{"formula": "orthorhombic Co3Pt2", "sg": "Fdd2, orthorhombic", "xc": "PBEsol+DMFT at 600 K with a fixed double counting, paramagnetic", "DMFT spectral gap in the paramagnetic state [eV]": 0.0, "DMFT mass enhancement": 2.62, "DMFT Sommerfeld coefficient Cel/T per formula unit [mJ/(mol K²)]": 102.3, "max. local √⟨m_z²⟩ (DMFT) [μ_B]": 1.79, "max. long-lived local moment mz (DMFT, PM phase) [μ_B]": 1.24}
{"formula": "HfGe", "sg": "Pnma", "xc": "r2SCAN meta-GGA", "modulus of rigidity (G) [GPa]": 73, "Young's modulus of elasticity [GPa]": 185}
{"formula": "C36 HfZn2", "sg": "P6_3/mmc, hexagonal", "case": "(10-13) facet", "xc": "r2SCAN meta-GGA", "surface energy per unit area [J/m²]": 1.89}
{"formula": "trigonal CsK2O6PrSb2", "sg": "P-3m1, trigonal", "xc": "r2SCAN+rVV10", "average volume per atom [Å^3/atom]": 21.4}
{"formula": "MgSnO3", "sg": "R3c", "xc": "r2SCAN meta-GGA", "average volume per atom [Å^3/atom]": 11.1}
{"formula": "Sr4Zn", "sg": "Cmcm", "xc": "r2SCAN meta-GGA", "total magnetic moment per atom [μ_B/atom]": 0.00}
{"formula": "orthorhombic GdO3Sc", "sg": "Pnma, orthorhombic", "measured": "highest zone-centre phonon 669 cm⁻¹ (single crystal, polarized Raman scattering at room temperature)", "xc": "harmonic phonons (r2SCAN, with PBEsol's Born charges)", "r2SCAN frequency of the lowest optical mode at Γ (negative values denote imaginary frequencies) [cm⁻¹]": 84, "r2SCAN maximum zone-center phonon frequency without the nonanalytic correction [cm⁻¹]": 664, "DFT (r2SCAN) frequency of the lowest-lying period-doubling lattice mode (imaginary taken as negative) [cm⁻¹]": 52, "largest imaginary phonon frequency (r2SCAN, given as negative, 0 if none) [cm⁻¹]": 0, "ω_max (r2SCAN) [cm⁻¹]": 664, "phonon DOS centroid (r2SCAN) [cm⁻¹]": 325}
{"formula": "orthorhombic CuGeTi", "sg": "Pnma, orthorhombic", "xc": "r2SCAN meta-GGA", "total magnetic moment per atom [μ_B/atom]": 0.00}
{"formula": "tetragonal As4Hg2SiSn", "sg": "I-4, tetragonal", "xc": "HSE06 with spin-orbit coupling", "calculated VBM–CBM gap [eV]": 0.00}
{"formula": "monoclinic CoNi2Sn4", "sg": "C2/m, monoclinic", "xc": "r2SCAN meta-GGA", "average volume per atom [Å^3/atom]": 17.6}
{"formula": "AgGa2Te3I", "sg": "Cm", "case": "(010) surface", "xc": "r2SCAN meta-GGA", "surface energy per unit area [J/m²]": 0.32}
{"formula": "monoclinic IrLa4O7", "sg": "C2/m, monoclinic", "xc": "r2SCAN meta-GGA", "ρ_calc [g/cm³]": 7.67, "energy relative to competing phases [meV/atom]": 60, "cohesive energy of the solid [eV atom⁻¹]": 6.70, "DOS(EF) [per eV per atom]": 0.16}
{"formula": "chalcopyrite AlLiTe2", "xc": "r2SCAN+rVV10", "total magnetic moment per atom [μ_B/atom]": 0.00}
{"formula": "monoclinic MnSe5Zn4", "sg": "Cm, monoclinic", "xc": "r2SCAN meta-GGA", "site magnetic moment (max.) [μ_B]": 4.26, "magnetisation μ0M [T]": 0.00, "FM stabilisation energy against the most favourable competing order [meV per magnetic atom]": -46}
{"formula": "rhombohedral LiO6RuSr3", "sg": "R-3c, rhombohedral", "xc": "HSE06 hybrid DFT", "calculated direct band gap [eV]": 2.93}
{"formula": "orthorhombic BaO3Sr2", "sg": "Fddd, orthorhombic", "case": "(010) facet", "xc": "r2SCAN meta-GGA", "surface energy per unit area [J/m²]": 0.51}
{"formula": "rhombohedral B2GeMgO6", "sg": "R-3, rhombohedral", "xc": "AFQMC on cohesion (against r2SCAN)", "AFQMC correction to the cohesive energy [eV atom⁻¹]": -0.02}
{"formula": "monoclinic B18H16S2", "sg": "P2_1/c, monoclinic", "xc": "r2SCAN meta-GGA", "ρ_calc [g/cm³]": 1.12, "energy relative to competing phases [meV/atom]": 68, "cohesive energy of the solid [eV atom⁻¹]": 4.40}
{"formula": "CrVS3", "sg": "R-3", "xc": "r2SCAN meta-GGA", "total magnetic moment per atom [μ_B/atom]": 0.40}
{"formula": "cubic AlFeO6Sr2", "sg": "Fm-3m, cubic", "xc": "r2SCANh", "site magnetic moment (max.) [μ_B]": 2.47, "magnetisation μ0M [T]": 0.00, "FM stabilisation energy against the most favourable competing order [meV per magnetic atom]": -27}
{"formula": "rhombohedral NbNi", "sg": "R-3m, rhombohedral", "case": "(0001) facet", "xc": "r2SCAN meta-GGA", "surface energy per unit area [J/m²]": 2.30}
{"formula": "Ti2ZnN", "sg": "P63/mmc", "xc": "the RPA on formation and cohesion (on r2SCAN's orbitals)", "RPA atomization energy per atom [eV atom⁻¹]": 4.80}
{"formula": "tetragonal CuN2P", "sg": "I-42d, tetragonal", "xc": "HSE06, without spin-orbit coupling", "calculated absorber band gap in the cell [eV]": 3.33}
{"formula": "hexagonal Hf2Zr", "sg": "P6/mmm, hexagonal", "case": "spin-unpolarized", "xc": "r2SCAN meta-GGA", "average volume per atom [Å^3/atom]": 22.6}